Formula, Space group, experimental value, Theory, Result
As4Si3, "Fd-3m, cubic", -, LAK, formation energy 0.3 eV/atom
Br4Cs2F2GeSn, "Pm, monoclinic", -, DFT-HSE06, formation energy -1.7 eV/atom
Al7GaSb8, "P3m1, trigonal", -, DFT-HSE06, calculated smallest direct gap 1.228 eV
C40 vanadium disilicide, -, volume 12.82 Å³/atom (diffraction), MS0, volume 13 Å³/atom